Computed values

MS2 predicts that LiAg3Pd2H4 (space group Amm2) (+2% uniaxial strain along [100], other dimensions held) has a density of states within about 0.2 eV of the Fermi level of 0.125 states/eV per atom.
MACE-MPA-0 (machine-learned potential) gives zinc-blende BP (space group #216) (+1.5% (001) biaxial strain) an energy relative to the unstrained cell of 3.206 meV/atom and a mean in-plane stress, positive in tension of 2.941 GPa.
PBEsol predicts that GaSc5N6 (space group P-6m2) (+3% uniaxial strain along [0001], other dimensions held) has a hole mass (harmonic mean over directions) of 0.278 m_e, an energy relative to the unstrained cell of 10.68 meV/atom and a uniaxial stress, positive in tension of 8.528 GPa.
MACE-MPA-0 (machine-learned potential) gives HfSnSe4 (space group #82) an energy of formation of -0.64 eV per atom.
PBEsol predicts that NiPtAl3 (space group #156) (using the NiCuAl3 cell parameters) has a mean distance to the nearest neighbour of 2.403 Å and a mean distance from the Pt site to its 11 nearest neighbours of 2.582 Å.
PBE predicts that ZrTi2 (space group P6/mmm) has a volume of 19.4 Å³ per atom.
PBE+D3(BJ) gives Rb5PBr2 (space group #123) a density of 2.582 g/cm³, a mean distance to the nearest neighbour of 3.360 Å, a lattice constant a of 6.030 Å, a lattice constant c of 10.93 Å and a mean distance from the Br site to its 5 nearest neighbours of 3.318 Å.
PBE predicts that CdSiBi2 (space group #156) has a density of states within about 0.2 eV of the Fermi level of 0.464 states/eV per atom and a mean Fermi velocity of 4.243 10⁵ m/s.
r2SCAN+D3(BJ) gives Hf3ZrS5Se3 (space group #8) (-1% (100) biaxial strain) a volume of 23.3 Å³ per atom.
PET-MAD-S 1.6 (machine-learned potential) gives Nb2V2CN3 (space group #65) an energy of formation of -1.03 eV per atom.
PET-OMAD-S (machine-learned potential) predicts that Ga2AlBAs4 (space group #156) (under uniaxial strain of -4.5% in the [1-100] direction, other dimensions fixed) (remark: without LO-TO splitting) has a top optical phonon of 611 cm⁻¹.
r2SCAN predicts that NbOsO4 (space group Cmmm) (+2% uniaxial strain along [100], other dimensions held) has a mean distance to the nearest neighbour of 2.022 Å and a shortest distance from O to its first shell of neighbours of 2.011 Å.
r2SCAN+D3(BJ) gives CdI2 (space group #166) a volume of 36.3 Å³ per atom. As measured, CdI2 (P3m1) has a volume of 35.47 Å³/atom (diffraction).
PET-MAD-S 1.6 (machine-learned potential) gives InBAsSb (space group #25) (+1% (001) biaxial strain) (remark: doubtful: it relaxed to a cell whose proportions differ from the given one's by over 8%) a volume of 22.8 Å³ per atom.
r2SCAN+D4 gives InAlS3 (space group #8) (remark: doubtful: it includes the strain energy of another functional's geometry) an energy of formation of -0.98 eV per atom.
PET-OMat-S (machine-learned potential) predicts that MgAg2SiS4 (space group #31) (remark: without LO-TO splitting) has a top optical phonon of 507 cm⁻¹.
PBEsol predicts that TiSi2O6 (space group C2) (+1.6% biaxial strain in the (001) plane) has an energy relative to the unstrained cell of 0.916 meV/atom and a mean in-plane stress, positive in tension of 0.974 GPa.
SevenNet-0 (machine-learned potential) predicts that HfZrO4 (space group #125) has a volume of 11.3 Å³ per atom.
PBEsol gives epsilon-FeSi-type NiSi (+2% (001) biaxial strain) a calculated band gap of 0.00 eV. Experiment gives unstrained NiSi (Pnma) a band gap of 0 eV (metallic, no gap).
PBE+D3(BJ) gives ScVAs3I3 (space group Pm) (+2.4% biaxial strain in the (001) plane) a lattice constant a of 5.741 Å, a lattice constant b of 3.821 Å, a lattice constant c of 10.72 Å, a density of 5.125 g/cm³, a mean distance to the nearest neighbour of 2.634 Å and a shortest distance from V to its first shell of neighbours of 2.592 Å.
CHGNet 0.3.0 (machine-learned potential) gives rutile PdF2 (space group P42/mnm) (remark: doubtful: it relaxed to a cell whose proportions differ from the given one's by over 8%) an elastic constant C11 of 83.22 GPa, an elastic constant C12 of 66.84 GPa, an elastic constant C13 of 93.56 GPa, an elastic constant C33 of 195.3 GPa and an elastic constant C44 of -0.54 GPa.
PBEsol gives Au2Ag3In3 (space group #25) a longest distance from In to its first shell of neighbours of 3.146 Å.
HSE06@PBE predicts that MgCdS2 (space group R3m) has a calculated band gap of 2.76 eV.
rigid-ion Morse (force field) gives karrooite (MgTi2O5) (space group Cmcm) (-2% biaxial strain in the (100) plane) an energy relative to the unstrained cell of 6.446 meV/atom and a mean in-plane stress, positive in tension of -4.528 GPa.
PBEsol predicts that CuPt-ordered In2AsSb (remark: without LO-TO splitting) has a top optical phonon of 203 cm⁻¹.
PBE gives CdZnS2 (space group #156) a shear modulus (Hill average) of 22.13 GPa, a Young's modulus (Hill average) of 58.99 GPa, an elastic constant C11 of 86.73 GPa, an elastic constant C12 of 44.72 GPa and an elastic constant C13 of 39.45 GPa.
PW91 predicts that a sheet of TaS2 (+2.4% biaxial strain in its plane) has a density of states within about 0.2 eV of the Fermi level of 0.824 states/eV per atom, an energy relative to the unstrained cell of 17.26 meV/atom and a mean in-plane stress, positive in tension of 3.439 N/m.
optB88-vdW gives SnAsF (space group #156) (remark: doubtful) a lowest optical phonon at the zone centre (negative if imaginary) of -142.2 cm⁻¹.
PBEsol gives Au3CdPb (space group #156) a lattice constant a of 4.604 Å, a lattice constant c of 5.857 Å, a density of 14.06 g/cm³, a mean distance to the nearest neighbour of 2.817 Å, a shortest distance from Pb to its first shell of neighbours of 2.854 Å and a longest distance from Pb to its first shell of neighbours of 3.440 Å.
PBE gives CdZn5O6 (space group Cm) (on the lattice of CoZn5O6) a mean distance to the nearest neighbour of 1.974 Å and a mean distance from the Cd site to its 4 nearest neighbours of 2.149 Å.
PBEsol gives Hf2ZrTiO8 (space group Amm2) (remark: doubtful) a hole mass (harmonic mean over directions) of 1.678 m_e.
TPSS gives Hf2TiNiSi4 (space group #6) (sheared by +5.4% between the [100] and [010] axes) a density of states within about 0.2 eV of the Fermi level of 0.550 states/eV per atom.